Simulation summary

We ran r²SCAN+rVV10 on Ru6Al5Ge (Cmmm) and found that its density is 8.55 g/cm³, its E_hull (compound itself excluded from the hull) is -8 meV/atom, its atomisation energy per atom is 5.90 eV atom⁻¹ and its DOS at the Fermi level is 0.69 per eV per atom.
We ran PBEsol on NbCoGe (Pnma) and found that its density is 9.05 g/cm³, its E_hull (compound itself excluded from the hull) is 31 meV/atom and its DOS at the Fermi level is 0.29 per eV per atom.
We ran learned potential, on a structure that it relaxed and DFT didn't on TmAuGa2(110) (Cmcm) and found that its ML-potential ΔE_ads(CO) on the ML-relaxed, not DFT-relaxed, structure is -0.55 eV.
When Mg2Zr (C2/m) is calculated with r2SCAN, the density is 3.46 g/cm³, the E_hull (compound itself excluded from the hull) is 25 meV/atom, the atomisation energy per atom is 3.03 eV atom⁻¹ and the DOS at the Fermi level is 0.65 per eV per atom.
We ran r2SCAN on La3Rh7Pd2 (R-3m) and found that its bulk modulus B is 154 GPa.
We ran DD-RSH-CAM with spin-orbit coupling on MgCd2Te3 (Cc) and found that its calculated electronic band gap is 2.29 eV.
When BaCaTi2O6(102) (Amm2) is calculated with r2SCAN (remark: may be polar), the surface energy σ is 2.42 J m⁻².
We ran r²SCAN+rVV10 on a neutral Cd vacancy in CdSiP2 (I-42d) (remark: unsure) and found that its vacancy-induced change in total magnetic moment is 0.00 μB.
When Y2Al3Si4 (Cmce) is calculated with r2SCAN, the magnetization M is 0.00 μ_B/atom.
We ran r²SCAN+rVV10 on AlSiP3 (Pnma) and found that its bulk modulus B is 94 GPa.
When Ca3AgAl3Ge2 (P-62m) is calculated with r²SCAN+rVV10, the E_f is -0.55 eV atom⁻¹.
We ran HSE06 on sillenite Bi12GeO20 and found that its calculated direct band gap is 4.03 eV, its calculated band gap with SOC is 3.35 eV, its density is 9.04 g/cm³ and its E_hull (compound itself excluded from the hull) is -5 meV/atom. Experimentally, Bi12GeO20 (I23) has a band gap of 3.2 eV and a density of 9.2 g/cm³ (cubic, X-ray density).